Simulation summary

Formula, Space group, Case, Functional, Remark, Result, observed
AlBN2, P-4m2, -, r²SCAN, -, lattice constant a 2.797 Å; lattice constant c 8.200 Å; density 3.406 g/cm³; mean distance to the nearest neighbour 1.713 Å; shortest distance from B to its first shell of neighbours 1.643 Å; longest distance from B to its first shell of neighbours 1.648 Å, -
NbRh2, P63/mmc, -, r²SCAN, -, lattice constant a 4.392 Å; lattice constant c 5.435 Å; density 10.93 g/cm³; mean distance to the nearest neighbour 2.596 Å, -
CuGe2As3, Cc, -, r²SCAN, -, lattice constant a 6.845 Å; lattice constant b 11.89 Å; lattice constant c 6.861 Å; density 5.463 g/cm³; mean distance to the nearest neighbour 2.372 Å; β of the conventional cell 109.2 °, -
AlB4N3P2, Cm, -, PBEsol, -, lattice constant a 10.31 Å; lattice constant b 2.734 Å; lattice constant c 7.511 Å; density 3.323 g/cm³; mean distance to the nearest neighbour 1.663 Å; β of the conventional cell 124.7 °, -
Pb6SSe3Te2, Pmm2, -, r²SCAN, -, lattice constant a 4.414 Å; lattice constant b 6.311 Å; lattice constant c 13.27 Å; density 7.939 g/cm³; mean distance to the nearest neighbour 3.063 Å, -
InGaAl4P2As4, Cm, biaxially strained by +2% in the (100) plane, r²SCAN, -, lattice constant a 6.907 Å; lattice constant b 12.27 Å; lattice constant c 7.089 Å; density 3.844 g/cm³; mean distance to the nearest neighbour 2.430 Å; shortest distance from In to its first shell of neighbours 2.553 Å, -
Ba2MgCd3Ge4, C222, +1% biaxial strain in the (001) plane, r²SCAN, -, lattice constant a 6.703 Å; lattice constant b 11.42 Å; lattice constant c 6.592 Å; density 6.100 g/cm³; mean distance to the nearest neighbour 2.872 Å; shortest distance from Mg to its first shell of neighbours 2.776 Å, -
pyrochlore-type scandium pyrosilicate, -, under 8 GPa pressure, HSE06, -, lattice constant a 9.183 Å; density 4.426 g/cm³; mean distance to the nearest neighbour 1.823 Å; shortest distance from Sc to its first shell of neighbours 1.988 Å; longest distance from Sc to its first shell of neighbours 1.988 Å; change in volume -2.758 %, "Sc2Si2O7 (Fd-3m) at ambient pressure: a = 9.287 Å (powder, X-ray diffraction); Sc2Si2O7 (pyrochlore, Fd-3m) at ambient pressure: density = 4.28 g/cm³"
ScTi2N, Cmmm, -, r²SCAN, -, lattice constant a 4.586 Å; lattice constant b 8.677 Å; lattice constant c 3.039 Å; density 4.248 g/cm³; mean distance to the nearest neighbour 2.110 Å, -
Cd8S6SeTe, R3m, -, r²SCAN, -, lattice constant a 4.236 Å; lattice constant c 83.15 Å; density 5.006 g/cm³; mean distance to the nearest neighbour 2.573 Å; shortest distance from Se to its first shell of neighbours 2.629 Å; longest distance from Se to its first shell of neighbours 2.632 Å, -
TiAg, P4/mmm, -, r²SCAN, -, lattice constant a 2.812 Å; lattice constant c 4.243 Å; density 7.706 g/cm³; mean distance to the nearest neighbour 2.812 Å; mean distance from Ag to its 12 nearest neighbours 2.876 Å, "a = 2.902, c = 4.077 Å (diffraction)"
SrAg2S2, P-3m1, -, HSE06, -, lattice constant a 4.299 Å; lattice constant c 7.011 Å; density 5.439 g/cm³; mean distance to the nearest neighbour 2.725 Å; mean distance from Sr to its 6 nearest neighbours 2.998 Å, -
Hf3Pt2SSe9, P3m1, +0.5% uniaxial strain along [1-100], r2SCAN+rVV10, -, lattice constant a 3.731 Å; lattice constant c 29.52 Å; density 7.807 g/cm³; mean distance to the nearest neighbour 2.588 Å; shortest distance from Hf to its first shell of neighbours 2.550 Å; longest distance from Hf to its first shell of neighbours 2.680 Å, -
Zr2Co2Ag, C2/m, -, r²SCAN, -, lattice constant a 8.507 Å; lattice constant b 5.276 Å; lattice constant c 4.257 Å; density 8.193 g/cm³; mean distance to the nearest neighbour 2.450 Å; mean distance from Ag to its 4 nearest neighbours 2.632 Å, -
Cs3TaS2Se2, Fmm2, -1% biaxial strain in the (001) plane, HSE06, -, lattice constant a 10.66 Å; lattice constant b 13.26 Å; lattice constant c 8.944 Å; density 4.210 g/cm³; mean distance to the nearest neighbour 2.756 Å; shortest distance from S to its first shell of neighbours 2.252 Å, -
Zr2NiS4, Cm, -, HSE06, -, lattice constant a 13.24 Å; lattice constant b 3.678 Å; lattice constant c 6.294 Å; density 4.547 g/cm³; mean distance to the nearest neighbour 2.358 Å; β of the conventional cell 118.3 °, -
Sr2IrCd, Cm, -, PBEsol, -, lattice constant a 7.971 Å; lattice constant b 4.590 Å; lattice constant c 7.912 Å; density 5.843 g/cm³; mean distance to the nearest neighbour 2.949 Å; mean distance from Cd to its 3 nearest neighbours 2.654 Å, -
GaAlN2, P-4m2, biaxially strained by +0.8% in the (001) plane, r²SCAN, -, lattice constant a 3.165 Å; lattice constant c 8.775 Å; density 4.712 g/cm³; mean distance to the nearest neighbour 1.917 Å; shortest distance from Ga to its first shell of neighbours 1.948 Å; longest distance from Ga to its first shell of neighbours 1.954 Å, -
AuAlS2, R-3m, biaxially strained by -1% in the (0001) plane, r²SCAN, -, lattice constant a 3.501 Å; lattice constant c 21.47 Å; density 6.294 g/cm³; mean distance to the nearest neighbour 2.323 Å; shortest distance from Al to its first shell of neighbours 2.392 Å; longest distance from Al to its first shell of neighbours 2.392 Å, -
elemental silicon (Si), Ia-3, -, r²SCAN, -, lattice constant a 6.644 Å; density 2.544 g/cm³; mean distance to the nearest neighbour 2.315 Å; shortest distance from Si to its first shell of neighbours 2.315 Å; longest distance from Si to its first shell of neighbours 2.393 Å, "a = 6.636 Å (Si(III), cI16, metastable phase made under pressure), density = 2.559 g/cm³ (Si-III (gamma), cubic, metastable, after pressure release)"
gamma-InSe, R3m, -, r2SCAN+D3(BJ), -, lattice constant a 4.023 Å; lattice constant c 25.31 Å; density 5.442 g/cm³; mean distance to the nearest neighbour 2.645 Å, "a = 4, c = 24.946 Å (γ-3R, single crystal), density = 5.59 g/cm³ (rhombohedral)"
KVOBr3Cl, P1, biaxially strained by -0.75% in the (001) plane, r²SCAN, doubtful: two programs disagree under PBEsol, lattice constant a 4.233 Å, -
BaSrAgBi, F-43m, under 4 GPa pressure, r²SCAN, -, lattice constant a 7.960 Å; density 7.135 g/cm³; mean distance to the nearest neighbour 3.447 Å; shortest distance from Ba to its first shell of neighbours 3.447 Å; longest distance from Ba to its first shell of neighbours 3.447 Å; change in volume -9.661 %, -
KIrSe2, P-3m1, -, r²SCAN, -, lattice constant a 3.857 Å; lattice constant c 7.195 Å; density 6.972 g/cm³; mean distance to the nearest neighbour 2.717 Å, -
VSeBr, P21/m, -, HSE06+D3, -, lattice constant a 6.329 Å; lattice constant b 3.638 Å; lattice constant c 6.134 Å; density 4.934 g/cm³; mean distance to the nearest neighbour 2.480 Å; β of the conventional cell 89.93 °, -
MnCo, Cmmm, -, PBEsol, not the ground state; doubtful, lattice constant a 3.486 Å; lattice constant b 10.46 Å; lattice constant c 3.429 Å; density 9.071 g/cm³; mean distance to the nearest neighbour 2.424 Å, -
Cs2RbTlCl4, I4/mmm, -1% axial strain in the [001] direction, HSE06, -, lattice constant a 6.843 Å; lattice constant c 13.52 Å; density 3.658 g/cm³; mean distance to the nearest neighbour 3.356 Å; shortest distance from Tl to its first shell of neighbours 3.303 Å; longest distance from Tl to its first shell of neighbours 3.422 Å, -
TaPt, Cmcm, biaxially strained by -1.5% in the (010) plane, r²SCAN, -, lattice constant a 2.760 Å; lattice constant b 10.51 Å; lattice constant c 4.503 Å; density 19.13 g/cm³; mean distance to the nearest neighbour 2.757 Å; shortest distance from Ta to its first shell of neighbours 2.757 Å, -
calcium nickel nitride (CaNiN), P42/mmc, -, PBEsol, -, lattice constant a 3.513 Å; lattice constant c 6.952 Å; density 4.366 g/cm³; mean distance to the nearest neighbour 1.995 Å, "a = 3.581, c = 7.01 Å (powder X-ray diffraction)"
AgCd2InS4, I-42m, -4.5% biaxial strain in the (001) plane, r²SCAN, -, lattice constant a 5.627 Å; lattice constant c 12.28 Å; density 4.918 g/cm³; mean distance to the nearest neighbour 2.491 Å; shortest distance from Cd to its first shell of neighbours 2.527 Å; longest distance from Cd to its first shell of neighbours 2.527 Å, -
SrAg2GaS4, I-42m, -, r²SCAN, -, lattice constant a 6.811 Å; lattice constant c 7.503 Å; density 4.783 g/cm³; mean distance to the nearest neighbour 2.447 Å, -
InGa5P3Sb3, P3m1, -, r²SCAN, -, lattice constant a 4.140 Å; lattice constant c 20.52 Å; density 5.025 g/cm³; mean distance to the nearest neighbour 2.479 Å, -